With r²SCAN, we obtain for the scandium lutetium aluminum oxide ScLuAl₂O₆ in P3̄m1, no. 164 a volume of 11 Å³ per atom. With HSE, we obtain for the lead mercury zinc sulfide Pb₃Hg₂Zn₃S₈ in P3m1, no. 156 a volume of 27 Å³ per atom. Calculations on C₂₀H₈S₂ in P2₁/c, no. 14 (at p = 2 GPa) with r²SCAN+D3(BJ) (remark: doubtful) yield a harmonic mean of the directional hole effective masses of 3.832 m₀. Calculations on the copper aluminum germanide Cu₆AlGe in P4/mmm, no. 123 with HSE yield a volume of 13 Å³ per atom. With HISS, we obtain for Co in Fm-3m (-2% uniaxial strain along [001]) a N(E) within ~0.2 eV of EF of 0.425 states/eV per atom, a spin polarisation in the vicinity of the Fermi level of -58.00 % and a largest local magnetic moment (spin contribution) of 1.940 μB. Experimentally, Co (cubic close-packed (fcc), nanocrystalline, Fm-3m) has an ordered moment of 1.8 μB (film, 21.6 nm, for Co, 300 K, SQUID magnetometry). Calculations on orthorhombic perovskite GaNdO₃ with PBE0 yield a largest local magnetic moment (spin contribution) of 2.836 μB. In the lab, it shows an ordered moment of 1.1 μB (for Nd, roughly, below about 1 K, by neutron diffraction, on a powder). Calculations on W₇Rh₆ intermetallic in R3̄m, no. 166 with SevenNet-0 (machine-learned potential) yield a min. optical phonon freq. at Γ (imag. as negative) of 34.54 1/cm. Calculations on Al₂Co₂Ir₂CuHf in P4̄m2, no. 115 (-1.5% biaxial strain parallel to (001)) with PET-OMAD-S (machine-learned potential) yield a strain-induced change in total energy of 3.022 meV atom⁻¹ and a mean biaxial stress (tension positive) of -2.263 GPa. Calculations on C₁₆H₈N₂ in P1̄, no. 2 (at p = 1 GPa) with rVV10 (remark: without LO-TO splitting) yield a highest-frequency Γ mode without LO–TO splitting of 3136 1/cm. Calculations on the sodium cadmium iodide NaCdI₃ in R3̄, no. 148 with MACE-MPA-0 (machine-learned potential) yield a C44 of 4.67 GPa, a Voigt-Reuss-Hill Poisson ratio ν_VRH of 0.370, a polycrystalline P-wave velocity of 2.251 km s⁻¹, an aggregate shear-wave velocity VS of 1.021 km s⁻¹ and a Debye characteristic temperature from elastic data of 102.1 K. Calculations on Cd2SnHg3Te6 in Cm (at 4 GPa) with GGA-PBEsol yield a N(E) within ~0.4 eV of EF of 0.342 states/eV per atom. Calculations on Ti₃Ni₅Al₄ intermetallic in Pmm2, no. 25 with MACE-MPA-0 (machine-learned potential) (remark: doubtful: it relaxed to a cell whose proportions differ from the given one's by over 8%) yield a min. optical phonon freq. at Γ (imag. as negative) of 49.18 1/cm. With QSGW, we obtain for GaBN2 in P3m1 (+2% biaxial strain in the (0001) plane, other dimensions held) a calculated Eg of 5.4 eV. With GGA-PBEsol, we obtain for the hafnium rhodium phosphide HfRhP in Pnma, no. 62 a volume of 15 Å³ per atom. With MACE-MPA-0 (machine-learned potential), we obtain for Al₃Sr₃Si₂SbO₁₄ in P321, no. 150 (+1.5% biaxial strain parallel to (0001)) a strain-induced change in total energy of 3.084 meV atom⁻¹ and a mean biaxial stress (tension positive) of 2.456 GPa. With PET-OMat-S (machine-learned potential), we obtain for SrBa₃Ge₂O₈ in Amm2, no. 38 (+1.5% [100]/[010] shear strain) a strain-induced change in total energy of 0.511 meV atom⁻¹ and a shear component of the stress tensor of 0.699 GPa. With rev-vdW-DF2, we obtain for 1T-TaTe₂ in P3̄m1, no. 164 a C13 of 18.33 GPa, a C33 of 41.40 GPa, a C44 of 18.58 GPa and a Voigt-Reuss-Hill Poisson ratio ν_VRH of 0.220. With MACE-MPA-0 (machine-learned potential), we obtain for Co2NiCu4 in P1 an enthalpy of formation of 0.1 eV/atom. Calculations on LiNbRuSi in F-43m with PET-OMat-S+D3(BJ) (machine-learned potential) yield a polycrystalline P-wave velocity of 6.802 km s⁻¹, an aggregate shear-wave velocity VS of 3.812 km s⁻¹ and a Debye characteristic temperature from elastic data of 532.5 K. Calculations on Cd₂Hg₂STe₃ in Pmmm, no. 47 with GGA-PBEsol yield an enthalpy of formation of -0.2 eV/atom. With r²SCAN, we obtain for the manganese platinum antimonide MnPt₂Sb in Fm3̄m, no. 225 a volume of 17 Å³ per atom. With GGA-PBE, we obtain for the calcium iron nickel arsenide CaFe₆Ni₃As₅ in P6₃/mmc, no. 194 a volume of 15 Å³ per atom. With vdW-DF-cx, we obtain for Mn₃Pd₇ intermetallic in C2/m, no. 12 (spin-polarized, FM) a total magnetic moment per atom of 1.3 μB per atom. Calculations on TiSeTe in P2₁/m, no. 11 with rev-vdW-DF2 yield a N(E) within ~0.2 eV of EF of 0.419 states/eV per atom.